{"formula": "ScNbO4", "sg": "Cmmm", "xc": "LDA", "remark": "without LO-TO splitting", "highest phonon wavenumber at q = 0 (without LO–TO splitting) [cm^-1]": 820}
{"formula": "Ba1 Ge3 O4", "sg": "P-62c", "xc": "HSE", "theoretical direct band gap [eV]": 3.072, "direction-averaged hole mass mh (harmonic mean) [m₀]": 0.775}
{"formula": "Co3 Ni4 Pt3", "sg": "P3m1", "xc": "r²SCAN", "remark": "doubtful: it includes the strain energy of another functional's geometry", "E_f [eV per atom]": 0.04}
{"formula": "C1 O1 Sc1 Y1", "sg": "P6_3mc", "case": "in the unit cell of YAlCO", "xc": "GGA-PBEsol", "strong-absorption edge at α = 10 × 10⁴ cm⁻¹ [eV]": 1.796, "589 nm reflectivity [%]": 34.59, "n(589 nm)": 3.675, "extinction coefficient κ (λ = 589 nm)": 0.787, "n(193 nm)": 2.264, "extinction coefficient κ (λ = 193 nm)": 1.116}
{"formula": "Cu1 Ga2 Mn1", "sg": "P4/mmm", "xc": "GGA-PBEsol", "ρ [g/cm³]": 8.284, "mean NN distance [Å]": 2.601, "lattice parameter a [Å]": 2.684, "c-axis length [Å]": 7.180, "average nearest-neighbor distance at the 12-coordinate Cu site [Å]": 2.650}
{"formula": "Se4 Te1 Zr1", "sg": "C2/m", "xc": "HSE06+D3", "theoretical direct band gap [eV]": 1.044, "direction-averaged hole mass mh (harmonic mean) [m₀]": 0.214}
{"formula": "Mg1 Te2 Zr1", "sg": "P6_3/mmc", "xc": "GW (G0W0@r2SCAN)", "theoretical direct band gap [eV]": 0.676}
{"formula": "Cr3 Ti2 W1", "sg": "P4/mmm", "xc": "vdW-DF-cx", "remark": "doubtful: it includes the strain energy of another functional's geometry", "E_f [eV per atom]": 0.06}
{"formula": "Cu2 Hg1 S4 Si1", "sg": "I-42m", "case": "under an applied pressure of 6 GPa", "xc": "GGA-PBEsol", "electron effective mass [m₀]": 0.16}
{"formula": "C1 N2 Zn1", "sg": "R-3m", "xc": "vdW-DF2", "volume per atom [Å^3/atom]": 11.7, "experiment": "C1 N2 Zn1 (I-42d): volume 13.16 Å³/atom (293 K, diffraction)"}
{"formula": "Hf1 P1 Sb1 Zr1", "sg": "P-6m2", "xc": "TM", "volume per atom [Å^3/atom]": 20.4}
{"formula": "Ge1 Mg4 N8 Sn3", "sg": "P1", "xc": "GGA-PBEsol", "electron effective mass [m₀]": 0.17}
{"formula": "Cl1 N1", "sg": "F-43m", "xc": "rev-vdW-DF2", "ρ [g/cm³]": 2.389, "mean NN distance [Å]": 2.235, "lattice parameter a [Å]": 5.161, "shortest N nearest-neighbor distance [Å]": 2.235}
{"formula": "Ge1 Mo3 Si5", "sg": "I4mm", "case": "(110)-plane biaxial strain: +2%", "xc": "PET-OMAD-S (machine-learned potential)", "E_strain [meV/atom]": 15.50, "mean biaxial stress (tension positive) [GPa]": 8.732}
{"formula": "Cd1 Cu2 Si1 Te4", "sg": "Ama2", "xc": "r²SCAN", "volume per atom [Å^3/atom]": 28.1}
{"formula": "Mg1 Pb2 Te4 Zn1", "sg": "P3m1", "case": "in the unit cell of MgHg2ZnTe4", "xc": "r²SCAN", "D(E) averaged from about 0.2 eV below to about 0.2 eV above EF [states/eV per atom]": 0.028}
{"formula": "C1 Fe1 Ga1 La2", "sg": "P4/mmm", "xc": "PET-OMat-S (machine-learned potential)", "G_Hill [GPa]": 40.38, "Young's modulus E in the Hill approximation [GPa]": 103.9, "c11 [GPa]": 148.3, "c12 [GPa]": 32.31, "c13 [GPa]": 34.73, "c33 [GPa]": 249.4}
{"formula": "Cl1 Fe1 O1", "case": "2D slab", "xc": "GGA-PBEsol", "remark": "not the ground state", "D(E) averaged from about 0.2 eV below to about 0.2 eV above EF [states/eV per atom]": 1.010, "DOS spin polarization near EF [%]": -46.33, "largest local spin magnetic moment μ_spin [μ_B]": 3.310}
{"formula": "Bi3 Fe1 La2 Rh4", "sg": "P-4m2", "xc": "r2SCAN+SOC", "remark": "not the ground state", "net magnetic moment μ [μB/atom]": 0.28}
{"formula": "Mg5 Pd4 Pt1", "sg": "P4/mmm", "case": "[100], [001] shear strain component = +2.25%", "xc": "r²SCAN", "remark": "doubtful", "D(E) averaged from about 0.2 eV below to about 0.2 eV above EF [states/eV per atom]": 0.252}
{"formula": "Fe4 Ga1 In1 N2", "sg": "P-6m2", "xc": "LDA", "net magnetic moment μ [μB/atom]": 0.06}
{"formula": "Pt3AgCu4", "sg": "Pmm2", "xc": "EAM (force field)", "volume per atom [Å^3/atom]": 13.2}
{"formula": "ordered In0.625Ga0.375As", "sg": "Pm", "xc": "SevenNet-l3i5 (machine-learned potential)", "volume per atom [Å^3/atom]": 27.5}
{"formula": "Ca1 Co1 O6 Ru1", "sg": "P-31m", "case": "in the unit cell of SrRuCoO6", "xc": "GGA-PBEsol", "D(E) averaged from about 0.4 eV below to about 0.4 eV above EF [states/eV per atom]": 0.593, "DOS spin polarization near EF [%]": -33.54, "largest local spin magnetic moment μ_spin [μ_B]": 1.108}
{"formula": "Nb2GaC MAX phase", "sg": "P6_3/mmc", "case": "+2.4% strain applied along the [11-20] axis", "xc": "PET-OMat-S (machine-learned potential)", "E_strain [meV/atom]": 5.494, "uniaxial stress σ (positive in tension) [GPa]": 4.971}
{"formula": "Cu1 Ni1 Pd1 Si3 Y3", "sg": "P-6", "case": "(0001)-plane biaxial strain: +1.2%", "xc": "MS1", "D(E) averaged from about 0.2 eV below to about 0.2 eV above EF [states/eV per atom]": 0.289}
{"formula": "N3 Sc1 Sn2", "sg": "P-3m1", "xc": "GGA-PBEsol", "volume per atom [Å^3/atom]": 13.1}
{"formula": "N5 Sc4 Zr1", "sg": "I4/m", "xc": "HSE", "D(E) averaged from about 0.2 eV below to about 0.2 eV above EF [states/eV per atom]": 0.123}
{"formula": "Br6 Cd1 Ge2", "sg": "C2/m", "xc": "Hartree-Fock", "strong-absorption edge at α = 10 × 10⁴ cm⁻¹ [eV]": 9.384, "589 nm reflectivity [%]": 8.585, "n(589 nm)": 1.829, "extinction coefficient κ (λ = 589 nm)": 0.000, "n(193 nm)": 2.025, "extinction coefficient κ (λ = 193 nm)": 0.000}
{"formula": "ordered SnS0.5Se0.5", "case": "2D slab, isotropic in-plane strain of +1.5%", "xc": "GGA-PBEsol", "theoretical E_gap [eV]": 1.05}
{"formula": "AlC4O2F2", "sg": "P-1", "xc": "SOGGA", "D(E) averaged from about 0.4 eV below to about 0.4 eV above EF [states/eV per atom]": 0.143}
{"formula": "Ta3Mn5Co3Zn", "sg": "P3m1", "xc": "HSE", "theoretical E_gap [eV]": 0.00}